With r2SCAN, we obtain for SnZrO3 (space group P4mm) (+1% uniaxial strain along [110]) a volume of 14.5 Å³ per atom.

With LDA, we obtain for Ti2MoNi (space group Fm-3m) a density of states within about 0.2 eV of the Fermi level of 0.543 states/eV per atom and a mean Fermi velocity of 3.285 10⁵ m/s.

Calculations on Ir2PtNi (space group Cmcm) with PBEsol yield a bulk modulus of 320 GPa.

With rev-vdW-DF2, we obtain for Sn2VS3Te3 (space group P3m1) a density of states within about 0.2 eV of the Fermi level of 0.637 states/eV per atom, a spin polarisation near the Fermi level of 39.94 % and a largest spin moment on one atom of 1.399 μB.

With r2SCAN, we obtain for Ti2TaNi (space group Ama2) a volume of 15.3 Å³ per atom.

Calculations on TiCu3Al2 (space group P63/mmc) with optB88-vdW yield a density of states within about 0.4 eV of the Fermi level of 0.479 states/eV per atom.

Calculations on MgIrAgIn (space group P42/mmc) with LDA yield a density of states within about 0.4 eV of the Fermi level of 0.393 states/eV per atom.

Calculations on Li2SnGeSe4 (space group I-42m) with AM05 yield a calculated smallest direct gap of 1.461 eV.

With LDA, we obtain for B2 CuZn (biaxially strained by +1.5% in the (111) plane, cell otherwise fixed) a lowest optical phonon at the zone centre (negative if imaginary) of 215.2 cm⁻¹.

With LDA, we obtain for Nb4Ru5Ag (space group C2/m) a density of states within about 0.2 eV of the Fermi level of 0.622 states/eV per atom.

With WC, we obtain for Ge6Si5C5 (space group Cm) (external pressure of 2 GPa) a density of states within about 0.4 eV of the Fermi level of 0.225 states/eV per atom.

With r2SCAN+rVV10, we obtain for 2H-tungsten diselenide ([11-20]–[1-100] shear strain: +2.25%) a hole mass (harmonic mean over directions) of 0.827 m_e, an energy relative to the unstrained cell of 2.608 meV/atom and a shear stress of 1.788 GPa. Experiment gives WSe2 (1H monolayer, P63/mmc) a hole mass of 0.42 m_e (monolayer, doped, scanning SET compressibility).

Calculations on TiSn3S8 (space group P3m1) with rev-vdW-DF2 yield a hole mass (harmonic mean over directions) of 1.303 m_e.

Calculations on GdSH (space group P4/nmm) (at 6 GPa) with HSE06 yield a largest spin moment on one atom of 6.866 μB.

With r2SCAN, we obtain for hexagonal CsNiF3 (space group P63/mmc) (no spin) a volume of 17.2 Å³ per atom. When CsNiF3 (P63/mmc) is measured, the volume is 17.60 Å³/atom (diffraction).

With r2SCAN, we obtain for Cd2SiO4 (cadmium orthosilicate) (space group Pbam) a shear modulus (Hill average) of 64.61 GPa, a Young's modulus (Hill average) of 174.1 GPa, a Poisson's ratio (Hill average) of 0.347, a longitudinal speed of sound in a polycrystal of 6.321 km/s and a transverse speed of sound in a polycrystal of 3.057 km/s.